- Ti$_{2}$GeSi$_{3}$ (No. 5), (001) biaxial strain, ε = -3%: vdW-DF-cx DOS within ~0.2 eV of E$_{F}$ 0.369 states/eV per atom
- ilmenite-type MgGeO3 (R-3): r2SCAN meta-GGA (remark: without LO-TO splitting) highest Γ-point phonon frequency 714 cm^-1; vs lab value: highest zone-centre phonon 722 cm⁻¹ (powder, Raman and infrared spectroscopy)
- GeSb$_{2}$S$_{4}$ (No. 160), pressurized to 6 GPa: rVV10 volume 21.7 Å³ per atom
- MoVS4 (P-6m2), on the lattice of MoVSe4: optB88-vdW spin polarisation in the vicinity of the Fermi level -48.73 %, maximum spin magnetic moment on a single atom 0.952 μ_B
- Mg2Cd4S3Se3 (P3m1), at 8 GPa: DFT (PBEsol) CBM effective mass 0.15 m_0
- double perovskite MgLa$_{2}$TiO$_{6}$, +1.6% [100] uniaxial strain: DFT (PBEsol) theoretical band gap 3.16 eV
- InGaS$_{2}$ (No. 160): DFT-LDA (remark: without LO-TO splitting) highest Γ-point phonon frequency 335 cm^-1
- SiGeO$_{4}$ (No. 65): TPSS ΔH$_{f}$ -2.20 eV atom⁻¹
- Cd$_{4}$BeZnSe$_{2}$Te$_{4}$ (No. 156): PET-OMAD-S (machine-learned potential) volume 29.2 Å³ per atom
- Ti$_{4}$W$_{3}$IrSi$_{8}$ (No. 6), +2% [010] uniaxial strain: PET-MAD-S 1.6 (machine-learned potential) (remark: doubtful: it relaxed to a cell whose proportions differ from the given one's by over 8%) volume 14.3 Å³ per atom
- SiO$_{2}$ (No. 180), +3% biaxial strain parallel to (0001), zero out-of-plane strain: DFT (PBE) (remark: doubtful) strain-induced change in total energy 20.86 meV atom⁻¹
- TiO2 (P42/nmc): HSE06 hybrid DFT theoretical smallest valence-to-conduction band gap at the same k-point 4.048 eV; vs lab value: TiO2 (anatase, I41/amd): smallest direct gap 3.5 eV
- InGa2AlSb4 (Pmm2), -0.8% biaxial strain in the (001) plane: DFT-LDA volume 29.5 Å³ per atom
- Cd$_{4}$SeTe$_{3}$ (No. 115): MACE-MPA-0 (machine-learned potential) volume 35.1 Å³ per atom
- Ni$_{5}$AuSn$_{2}$ (No. 38), pressurized to 5 GPa: DFT (PBE) DOS within ~0.2 eV of E$_{F}$ 0.564 states/eV per atom
- MgCdS2 (P3m1), +4.5% uniaxial strain along [11-20], other dimensions held: PET-OMat-S (machine-learned potential) strain-induced change in total energy 11.95 meV atom⁻¹, uniaxial tensile stress (negative in compression) 3.356 GPa
- In$_{3}$AlSbAs$_{3}$ (No. 156): CHGNet 0.3.0 (machine-learned potential) (remark: without LO-TO splitting) highest Γ-point phonon frequency 208 cm^-1
- B$_{4}$N$_{3}$Sb (No. 187): PBE+D3(BJ) volume 12.5 Å³ per atom
- Rb$_{4}$PtPdF$_{12}$ (No. 166), at the lattice parameters of Cs$_{4}$PtPdF$_{12}$: PBE0@PBE theoretical smallest valence-to-conduction band gap at the same k-point 4.547 eV
- 3C-SiC, +1.5% strain along [110], no Poisson relaxation: DFT (PBEsol) hole effective mass (harmonic mean over directions) 0.490 m_0, strain-induced change in total energy 3.435 meV atom⁻¹, uniaxial tensile stress (negative in compression) 7.308 GPa; vs lab value: unstrained SiC (3C, F-43m): hole mass 0.45 m_e
- IrRu$_{7}$Ge$_{2}$Si$_{6}$ (No. 6): DFT (PBE) calculated density 8.970 g/cc, avg. NN distance r$_{NN}$ 2.458 Å, a-axis lattice constant 5.824 Å, lattice parameter b 3.001 Å, lattice constant c 12.86 Å, β angle of the conventional unit cell 90.43 deg
- antiperovskite Cr3GaN (Pm-3m): SevenNet-0 (machine-learned potential) ΔH$_{f}$ -0.36 eV atom⁻¹
- TiNbSiGe (No. 25), (001) biaxial strain, ε = -2%: r2SCAN meta-GGA DOS within ~0.2 eV of E$_{F}$ 0.471 states/eV per atom, strain-induced change in total energy 15.43 meV atom⁻¹, average in-plane stress (σ$_{xx}$ + σ$_{yy}$)/2 (tensile > 0) -7.967 GPa
- CdCu (No. 99): DFT (PBEsol) calculated density 9.431 g/cc, avg. NN distance r$_{NN}$ 2.636 Å, a-axis lattice constant 3.047 Å, mean distance between the Cd site and its first-shell neighbors 2.876 Å